Calculated properties

orthorhombic Ti3TaMo8 (space group Immm, orthorhombic), W on the Mo site (WMo) (next to 4 Mo, 1 Ta and 3 Ti), sublattice concentration 1/24 | optB88-vdW | DOS within ~0.4 eV of E_F: 0.753 states/eV per atom
ZnSnO3 (space group Pnc2), neutral Sn-on-Zn antisite, 40-atom cell | DD-r2SCANH | computed largest eigenvalue gap in the neighborhood of the Fermi level: 2.368 eV | computed electronic gap between occupied and empty levels: 0.000 eV; vs measured: undoped ZnSnO3 (R-3): band gap = 3.7 eV (powder, optical absorption)
Mg3RhPd2Ga3 (space group P-62m), Ca substituting for Mg, 1 in 9 | r²SCAN | DOS within ~0.4 eV of E_F: 0.342 states/eV per atom
SrPd3P (space group C2/m) | EV93 | DOS within ~0.4 eV of E_F: 0.422 states/eV per atom
α-cristobalite GeO2 (space group P41212), Li substituting for Ge, 1 in 8 | mTASK | net spin magnetization integrated over the cell: 1 μB | maximum site-projected spin moment: 0.412 μB
tetragonal MnGe4Se5 (space group I4, tetragonal), (100) facet, film 8.7 angstroms in thickness | SevenNet-l3i5 (machine-learned potential) | E_surf: 0.20 J/m²
monoclinic Ti8C4O3 (space group C2/m, monoclinic), Si on the C site (SiC) (site 3 of 3), sublattice concentration 1/8 | r²SCAN | substitutional energy: 4.05 eV
tetragonal Hf5Te4 (space group I4/m, tetragonal), (110) facet, film 15.0 angstroms in thickness | HSE03 | work function: 3.47 eV